First-principles data

Calculations on Cu4Pd3Sn3 (P3m1) with PBEsol (remark: doubtful) yield a density of states within about 0.2 eV of the Fermi level of 0.464 states/eV per atom.
Calculations on TiCo2Sn (P4/mmm) (+0.5% biaxial strain in the (001) plane) with MACE-MPA-0 (machine-learned potential) (remark: without LO-TO splitting) yield a highest zone-center phonon frequency of 255 cm⁻¹.
Calculations on FeZn13 (C2/m) with PBEsol yield a lattice constant a of 10.57 Å, a lattice constant b of 7.434 Å, a lattice constant c of 4.982 Å, a density of 7.825 g/cm³, a mean distance to the nearest neighbour of 2.521 Å and a β of the conventional cell of 100.9 °. In experiments on it, a = 13.424, b = 7.608, c = 5.061 Å (on the paper's own axes) and the density is 7.18 g/cm³ (monoclinic).
Calculations on Pb6CdSe7 (I4/mmm) with SOGGA (remark: doubtful: it includes the strain energy of another functional's geometry) yield a formation energy of -0.48 eV per atom.